DFT-LDA gives TiSiC2 in P-4m2 (at 10 GPa) a calculated min. direct gap of 0.282 eV.

DFT (PBEsol) gives AgCuInGaTe4 in I-4 (remark: doubtful: the gap is so narrow that the bands may be crossed or inverted) a calculated min. direct gap of 0.140 eV.

HSE06 hybrid DFT predicts that Ba2WO5 in Pnma (+3.6% uniaxial strain along [100]) has a calculated min. direct gap of 4.373 eV. In the lab, unstrained Ba2WO5 (Pnma) shows a band gap of 3.9 eV (powder, UV-vis diffuse reflectance).

r2SCAN meta-GGA predicts that K2MgSnSe4 in I-4 has a calculated min. direct gap of 2.390 eV.

HSE06 hybrid DFT predicts that Cd2PdPtH8 in C2/m (in the unit cell of Ca2PdPtH8) has a calculated min. direct gap of 2.823 eV.

mBJ gives AlTaO4 in P2/c a calculated min. direct gap of 5.241 eV.

HSE06 hybrid DFT gives tetragonal BaPbO3 in I4/mcm a calculated min. direct gap of 0.356 eV.

DFT-LDA predicts that LiYTeSe in R3m has a calculated min. direct gap of 2.011 eV.

SCAN0 predicts that Cs3Ag2I in P4/mmm has a calculated min. direct gap of 2.169 eV.

r2SCAN meta-GGA predicts that ScCd3AlO6 in R3m (at p = 12 GPa) has a calculated min. direct gap of 1.063 eV.

DD-RSH-CAM predicts that Mg2CdZnTe4 in I-4 has a calculated min. direct gap of 2.849 eV.

HSE06 hybrid DFT predicts that cubic In2Ge2O7 has a calculated min. direct gap of 3.178 eV. In the lab, In2Ge2O7 (C2/m) shows a band gap of 4.43 eV.

HSE06+D3(BJ) predicts that Hf2PtS4Se2 in C2/m has a calculated min. direct gap of 1.583 eV and a direction-averaged hole mass mh (harmonic mean) of 0.343 m0.

evGW0@r²SCAN predicts that Rb2TlI3 in Immm (biaxially strained by -0.75% in the (001) plane) has a calculated min. direct gap of 5.677 eV.

AM05 predicts that Sr2SSe in R-3m has a calculated min. direct gap of 2.718 eV.

r2SCAN meta-GGA predicts that ScZn3InO6 in R3m (at p = 8 GPa) has a calculated min. direct gap of 1.964 eV.

LDA (VWN) predicts that CaTl2I4 in C2/m (at p = 1 GPa) has a calculated min. direct gap of 2.841 eV.

WC predicts that Sr3As2 in P-3m1 (remark: doubtful: it relaxed to a cell whose proportions differ from the given one's by over 8%) has a calculated min. direct gap of 1.068 eV.

DFT-LDA predicts that TiSnS4 in P-3m1 (+2.25% biaxial strain in the (0001) plane) has a calculated min. direct gap of 0.379 eV.

rev-vdW-DF2 gives PbSnSSe in R3m a calculated min. direct gap of 0.148 eV.

DD-RSH-CAM gives Ba2La4SO7 in R3m (+3% biaxial strain in the (0001) plane) a calculated min. direct gap of 5.639 eV.

MN12-SX gives PbGeSi6 in R3m a calculated min. direct gap of 0.392 eV.

HSE06 hybrid DFT gives PbCdTe2 in P3m1 a calculated min. direct gap of 1.461 eV.

OFR2 gives MgZnS2 in R3m a calculated min. direct gap of 2.613 eV.

B1WC gives Sr2SeH2 in I4/mmm a calculated min. direct gap of 3.312 eV.

DD-r²SCANH predicts that HfW2O8 in P-3m1 (biaxially strained by +0.8% in the (0001) plane) has a calculated min. direct gap of 6.874 eV.

r²SCAN+D3(BJ)-ATM+SOC gives Rb2ScCl5 in P4/mmm (on the lattice of Cs2ScCl5) a calculated min. direct gap of 3.918 eV.

AM05 gives GeS2 in I-42d (biaxially strained by +2.4% in the (110) plane) a calculated min. direct gap of 2.616 eV.

DFT-LDA gives AgAlGeO4 in I-4 a calculated min. direct gap of 1.925 eV.

HISS predicts that SrCu2SiS4 in I-42m ((001) plane strained biaxially by +3.6%, remaining dimensions unchanged) has a calculated min. direct gap of 3.094 eV, a strain energy per atom of 25.07 meV per atom and a mean in-plane stress σ∥ (positive = tensile) of 5.093 GPa. Experiment gives unstrained SrCu2SiS4 (P31) a smallest direct gap of 3.4 eV (powder, diffuse reflectance).

evGW0@r²SCAN gives GaAl2As3 in I-4m2 (at p = 2 GPa) a calculated min. direct gap of 2.151 eV.

HSE06 hybrid DFT gives SnGe3S4 in P3m1 a calculated min. direct gap of 1.661 eV. As measured, Ge0.75Sn0.25S (Pnma) has a smallest direct gap of 1.43 eV (nanostructure, diffuse reflectance).